In3AlSb3As (Cm)
functional: B3PW91
computed Eg (direct): 0.937 eV

paraelectric BaAl2O4
functional: DFT-PBEsol
lowest ω_opt(Γ) (< 0 if imaginary): 39.70 cm-1
average high-frequency dielectric constant: 3.075
static refractive index n(0) averaged over directions: 1.754
birefringence Δn (ne − no): 0.013
measured: BaAl2O4 (P63): refractive index 1.683 (at 589 nm)

A15 W, -1.5% biaxial strain in the (001) plane
functional: spline MEAM (force field)
strain energy: 15.96 meV atom⁻¹
average in-plane stress (σxx + σyy)/2 (tensile > 0): -10.84 GPa

Cs2HfCl4Br2 (I4/mmm)
functional: SevenNet-l3i5 (machine-learned potential)
elastic stiffness constant C44: 4.42 GPa
largest normal-mode wavenumber at the simulation cell's Brillouin-zone center: 293.9 cm-1
Hill-averaged Poisson ratio: 0.319
longitudinal sound velocity vl (polycrystalline): 1.885 km s⁻¹
transverse elastic wave velocity in the polycrystal: 0.971 km s⁻¹
Debye temperature ΘD from the average sound velocity: 97.75 K

ZnAl2Te4 (P-42m)
functional: PET-MAD-S 1.6 (machine-learned potential)
average volume per atom: 31 Å3/atom

ZrIr2SSe5 (Cm)
functional: r2SCAN+rVV10
average volume per atom: 21 Å3/atom

SrZnSi2N4 (I-4)
functional: PET-MAD-S 1.6 (machine-learned potential)
lowest ω_opt(Γ) (< 0 if imaginary): 139.4 cm-1

TiMo3S5Se3 (P3m1), on the lattice of TiSn3S5Se3
functional: optPBE-vdW
net magnetic moment μ: 0.3 μB per atom

PtSeSO8 (Cm)
functional: PET-OMat-S+D3(BJ) (machine-learned potential)
remark: without LO-TO splitting
highest Γ-point phonon frequency: 1269 cm-1

hexagonal Li3P, at 6 GPa
functional: GW (G0W0@PBEsol)
computed band gap Eg: 1.3 eV

InGa3P2As2 (P3m1)
functional: DFT (r2SCAN)
remark: doubtful
lattice thermal conductivity κL along c at room temperature: 13.18 W m-1 K-1

CoPt2Ni (P2/m), +2.4% biaxial strain in the (001) plane
functional: EAM (force field)
average volume per atom: 13 Å3/atom

TiCuAl2 (P4mm)
functional: DFT (r2SCAN)
elastic stiffness constant C13: 107.2 GPa
elastic stiffness constant C33: 139.5 GPa
elastic stiffness constant C44: 109.0 GPa
Hill-averaged Poisson ratio: 0.305
longitudinal sound velocity vl (polycrystalline): 6.424 km s⁻¹
transverse elastic wave velocity in the polycrystal: 3.403 km s⁻¹

Hf3TeSe5 (P31m)
functional: rVV10
remark: without LO-TO splitting
highest Γ-point phonon frequency: 201 cm-1

ZrMoSe3Te (P3m1)
functional: r2SCAN+rVV10
ΔHf: -0.9 eV per atom

Co2Sn3 (P-3m1)
functional: DFT (r2SCAN)
average volume per atom: 18 Å3/atom

RbAcSeTe (R3m), on the lattice of KAcSeTe
functional: DFT (r2SCAN)
mean nearest-neighbor separation: 3.264 angstrom
avg. NN distance at the Rb site (6 neighbors): 3.527 angstrom

HgMn4S2Te3 (R3m)
functional: hybrid DFT (HSE06)
remark: not the ground state
maximum site-projected spin moment: 4.644 Bohr magnetons

ZrPd2Cu (I4/mmm), on the lattice of ZrPd2Au
functional: hybrid DFT (HSE06)
electronic DOS in a window of about ±0.2 eV centered on the Fermi energy: 0.354 states/eV per atom
average vF: 5.905 10⁵ m/s

Pd3In (Pm-3m), +0.8% uniaxial strain along [110]
functional: DFT (r2SCAN)
remark: without LO-TO splitting
highest Γ-point phonon frequency: 196 cm-1

CoC2N2S2 (C2/m), at 2 GPa
functional: SCAN+rVV10
average volume per atom: 15 Å3/atom
measured: CoC2N2S2 (C2/m) at ambient pressure: volume 16.55 Å³/atom (2 K, diffraction)

HfV4 (C2/m)
functional: DFT (r2SCAN)
remark: doubtful: it relaxed to a cell whose proportions differ from the given one's by over 8%
average volume per atom: 15 Å3/atom

ScTi3Ag4 (I4mm)
functional: RPA@r2SCAN
ΔHf: -0.1 eV per atom

ScInAl2N4 (P-4m2), -1.2% biaxial strain in the (100) plane
functional: DFT-PBEsol
lowest ω_opt(Γ) (< 0 if imaginary): 113.9 cm-1
average lattice thermal conductivity at room temperature: 59.82 W m-1 K-1
300 K lattice thermal conductivity (LTC) transverse to the c axis: 78.19 W m-1 K-1
lattice thermal conductivity κL along c at room temperature: 23.08 W m-1 K-1
directionally averaged lattice thermal conductivity at room temperature without isotope scattering: 60.04 W m-1 K-1

NbIr3 (Pm-3m)
functional: DFT-PBEsol
computed band gap Eg: 0.0 eV

SrIrO6I (P312)
functional: PBEsol+U
lowest ω_opt(Γ) (< 0 if imaginary): 123.6 cm-1

LaScO2S (P4mm)
functional: hybrid DFT (HSE06)
computed band gap Eg: 4.4 eV

Mg2PH (R-3m)
functional: DFT-PBEsol
conduction-band effective mass: 0.42 m₀

CdBe4SSe4 (I-4m2)
functional: PET-OMat-S (machine-learned potential)
lowest ω_opt(Γ) (< 0 if imaginary): 50.65 cm-1

Rb2Na2MgZn3As4 (Fmm2), at 3 GPa
functional: DFT-PBEsol
remark: without LO-TO splitting
highest Γ-point phonon frequency: 312 cm-1

HfTaNb (Imma)
functional: MS1
computed band gap Eg: 0.0 eV

HfZrCS (P63mc)
functional: OFR2
computed band gap Eg: 0.0 eV